First-principles data

WGeSi in I4mm, tetragonal, (110) slab, film 9.3 angstroms in thickness; DFT-PBE; density of states within about 0.2 eV of the Fermi energy 0.618 states/eV per atom
PtCu in P4/mmm, tetragonal, (110) slab, film 5.9 angstroms in thickness; DFT-PBEsol; density of states within about 0.2 eV of the Fermi energy 1.045 states/eV per atom
In3Ag5 in P-3m1, trigonal, (11-20) slab, film 7.8 angstroms in thickness; DFT-PBE; density of states within about 0.2 eV of the Fermi energy 0.333 states/eV per atom
α-tin(II) oxide in P4/nmm, tetragonal; rev-vdW-DF2; density of states within about 0.2 eV of the Fermi energy 0.034 states/eV per atom
ordered W0.5Mo0.5Si2 in C2/m, monoclinic, (100) slab, film 15.6 angstroms in thickness; DFT (LDA); density of states within about 0.2 eV of the Fermi energy 0.301 states/eV per atom
TiHf2CN2 in I4/mmm, tetragonal, (001) slab, film 13.7 angstroms in thickness; r2SCAN+SOC; density of states within about 0.2 eV of the Fermi energy 0.276 states/eV per atom
ordered MnS0.5Se0.5 in P3m1, trigonal; vdW-DF2 (remark: not the ground state; doubtful); density of states within about 0.2 eV of the Fermi energy 0.375 states/eV per atom; spin polarisation of the electronic states near the Fermi level -36.09 %
NiFe2 in C2/m, monoclinic; DFT-PBEsol; density of states within about 0.2 eV of the Fermi energy 0.959 states/eV per atom; spin polarisation of the electronic states near the Fermi level -9.13 %; largest atomic spin magnetic moment 2.444 μB
MoReS2Te2 in Imm2, (110) surface, 5.1 Å film; rev-vdW-DF2; density of states within about 0.2 eV of the Fermi energy 0.414 states/eV per atom
Ni3Pt, (111)-cut slab, about 8 Å thick, with manganese in place of the outermost platinum; DFT (r2SCAN); density of states within about 0.2 eV of the Fermi energy 0.863 states/eV per atom; spin polarisation of the electronic states near the Fermi level -66.87 %; largest atomic spin magnetic moment 3.937 μB
Ti4CN in Cmmm, orthorhombic, (100) slab, film 10.6 angstroms in thickness; DFT (r2SCAN); density of states within about 0.2 eV of the Fermi energy 0.833 states/eV per atom
Ti4CN3 in R-3m; DFT (r2SCAN); density of states within about 0.2 eV of the Fermi energy 0.365 states/eV per atom
SnHfSe2Te2 in Pm, monoclinic; PBE+D3(BJ); density of states within about 0.2 eV of the Fermi energy 0.275 states/eV per atom
ordered In0.5Ga0.5Sb in Cm, monoclinic, (010) slab, film 8.6 angstroms in thickness; DFT (LDA) (remark: doubtful); density of states within about 0.2 eV of the Fermi energy 0.338 states/eV per atom
TaVSe4 in Cmmm, orthorhombic, (100) slab, film 8.7 angstroms in thickness; DFT-PBE; density of states within about 0.2 eV of the Fermi energy 0.485 states/eV per atom; spin polarisation of the electronic states near the Fermi level 69.33 %; largest atomic spin magnetic moment 1.594 μB
vanadium(IV) oxide(R), (001) slab, film 5.6 angstroms in thickness; DFT (LDA); density of states within about 0.2 eV of the Fermi energy 0.644 states/eV per atom; spin polarisation of the electronic states near the Fermi level 48.11 %; largest atomic spin magnetic moment 0.958 μB
Al6Co in C2/m, monoclinic, (100) slab, film 4.3 angstroms in thickness; DFT-PBEsol; density of states within about 0.2 eV of the Fermi energy 0.674 states/eV per atom
Cu2PBr in R3m; DFT-PBE; density of states within about 0.2 eV of the Fermi energy 0.520 states/eV per atom; mean carrier speed at the Fermi energy 4.269 10⁵ m/s
fcc cobalt metal; DFT-PBEsol; density of states within about 0.2 eV of the Fermi energy 1.166 states/eV per atom; mean carrier speed at the Fermi energy 3.765 10⁵ m/s; spin polarisation of the electronic states near the Fermi level -73.62 %; largest atomic spin magnetic moment 1.763 μB; vs observed: Co (cubic close-packed (fcc), nanocrystalline, Fm-3m): ordered moment = 1.8 μB (film, 21.6 nm, for Co, 300 K, SQUID magnetometry)
WTaS4 in Pmma, orthorhombic, two-dimensional (2D) nanosheet, 2-layer; PBE+rVV10L; density of states within about 0.2 eV of the Fermi energy 0.436 states/eV per atom
L12 GaNi3; DFT-PBE; density of states within about 0.2 eV of the Fermi energy 0.867 states/eV per atom; mean carrier speed at the Fermi energy 2.471 10⁵ m/s; spin polarisation of the electronic states near the Fermi level -44.19 %; largest atomic spin magnetic moment 0.260 μB
tin monocarbide in P3m1, trigonal, (11-20) slab, film 5.4 angstroms in thickness; DFT (LDA); density of states within about 0.2 eV of the Fermi energy 0.454 states/eV per atom
PdPtSbBi in P3m1, trigonal, (11-20) slab, film 4.2 angstroms in thickness; DFT-PBEsol; density of states within about 0.2 eV of the Fermi energy 0.476 states/eV per atom
NiAs-type VP in P63/mmc, (10-10) surface, 10.7 Å film; DFT-PBEsol; density of states within about 0.2 eV of the Fermi energy 0.862 states/eV per atom